{"compound": "InGa6P2N2Sb3", "space_group": "Cm, #8", "method": "PET-OMat-S (machine-learned potential)", "isotropic shear modulus μ (Hill approximation) [GPa]": 29.28, "VRH Young's modulus [GPa]": 75.85, "maximum phonon frequency at Γ (simulation cell) [cm⁻¹]": 530.5, "Poisson's ratio (Voigt–Reuss–Hill average)": 0.295, "longitudinal sound speed in the polycrystalline material [km s⁻¹]": 4.307, "aggregate shear-wave velocity VS [km s⁻¹]": 2.321}
{"compound": "VW2Si6", "space_group": "I4/mmm, #139", "system": "(110) surface, 9.0 Å film", "method": "optB88-vdW", "work function φ [eV]": 4.58}
{"compound": "SrMn2F6", "space_group": "P-31m", "system": "(10-11) surface, 3.5 Å film", "method": "r2SCAN+rVV10", "net spin moment [μB/atom]": 1.11}
{"compound": "Ca3Sc3ZnS8", "space_group": "R-3m", "system": "N substituting for S (6-fold site), 1 in 16", "method": "r²SCAN", "a-axis lattice constant [Å]": 7.475, "lattice constant c [Å]": 19.01, "mean dopant-site bond length (CN = 6) [Å]": 2.508, "ΔV/V (per-atom volumes) [%]": -2.333}
{"compound": "Ge", "space_group": "R-3m, #166", "method": "r²SCAN", "V/N [Å³/atom]": 19.2, "lab value": "Ge (Fd-3m): volume = 22.63 Å³/atom (298 K, diffraction)"}
{"compound": "ZnGaAlS4", "space_group": "I-4, #82", "system": "gold substituting for zinc (AuZn), 1 in 5", "method": "r2SCAN+D3(BJ)-ATM", "total magnetization of the cell [μ_B]": 1, "maximum atom-resolved spin moment [μ_B]": 0.269}
{"compound": "NbCuAl", "space_group": "I4mm, #107", "method": "HSE", "computed band gap Eg [eV]": 0.00}
{"compound": "CaRh2Ge2", "space_group": "I4/mmm", "method": "r2SCAN+rVV10", "computed band gap Eg [eV]": 0.00}
{"compound": "SrAg2GaSi", "space_group": "I4mm, #107", "method": "SOGGA", "formation energy from the elements [eV per atom]": -0.34}
{"compound": "La4AgGa", "space_group": "P4/mcc, #124", "system": "hafnium substituting for lanthanum (HfLa), 1 in 16", "method": "r2SCAN+SOC", "energy of substitution [eV]": 0.96}
{"compound": "Zr3CoNi2Al3", "space_group": "P-62m", "method": "r²SCAN", "V/N [Å³/atom]": 15.8}
{"compound": "SrGeF", "space_group": "R-3m, #166", "system": "(11-20) surface, 4.1 Å film", "method": "HSE", "CBM depth below vacuum [eV]": 2.53}